formula; space group; case; theory; remark; result; experimental value
CaLa2Ru; P4/mmm; -; DFT-HSE06; without LO-TO splitting; highest zone-center phonon frequency 144 cm-1; -
tetragonal Hg2CdMgSe4; I-42m; [100] axis strained uniaxially by -1.6%; PBE0; without LO-TO splitting; highest zone-center phonon frequency 273 cm-1; -
orthorhombic SnIn3; Pmmn; -; DFT-r2SCAN; doubtful; volume 26.8 Å³/atom; -
rhombohedral Al2In3Sb2As3; R3m; [1-100] axis strained uniaxially by +1%; r2SCAN+D3(BJ)-ATM; -; volume 28.6 Å³/atom; -
V2SnWS8; Pmm2; -; DFT-PBEsol; -; net magnetic moment 0.10 μB/atom; -
Cu3Au-type Ir3Ta; -; -; vdW-DF-cx; -; volume 14.7 Å³/atom; volume = 14.67 Å³/atom (diffraction)
orthorhombic Hf3La; Cmmm; -; BEEF-vdW; -; volume 24.9 Å³/atom; -
orthorhombic Ga5P4As; Imm2; -; revTPSS; doubtful: it includes the strain energy of another functional's geometry; formation energy -0.36 eV/atom; -
trigonal In2Al2AsBi3; P3m1; -; DFT-r2SCAN; -; volume 32.7 Å³/atom; -
monoclinic GaInB3N5; Cm; -; DFT-PBEsol; -; mean electron effective mass 0.50 m_e; -
spinel magnesium orthogermanate; -; [001] axis strained uniaxially by +2.4%; DD-r2SCANH; -; calculated smallest direct gap 6.712 eV; Mg2GeO4 (spinel, Fd-3m): optical gap = 5.1 eV (film, spectroscopic ellipsometry)
tetragonal AlWTi; I4mm; -; DFT-PBEsol; -; "density of states within about 0.2 eV of the Fermi level 1.044 states/eV per atom; mean Fermi velocity 2.319 10⁵ m/s; shear modulus (Hill average) 38.19 GPa; Young's modulus (Hill average) 106.5 GPa; elastic constant C11 203.8 GPa; elastic constant C12 202.9 GPa"; -
trigonal Zn3HgCd2S6; P3m1; ε_biax = -2% in the (10-10) plane; DFT-r2SCAN; -; lowest optical phonon at the zone centre (negative if imaginary) 20.23 cm⁻¹; -
chalcopyrite CdGeAs2; I-42d; at 2 GPa; evGW0@r2SCAN; -; calculated band gap 0.71 eV; CdGeAs2 (I-42d) at ambient pressure: band gap = 0.57 eV
In4AsPBi2; I-4; -; PET-MAD-S 1.6 (machine-learned potential); -; volume 32.1 Å³/atom; -
monoclinic MoGeO2; C2/m; ε_biax = -2% in the (010) plane; DFT (LDA); -; "density of states within about 0.2 eV of the Fermi level 0.340 states/eV per atom; mean Fermi velocity 6.154 10⁵ m/s; mean in-plane stress, positive in tension -7.760 GPa"; -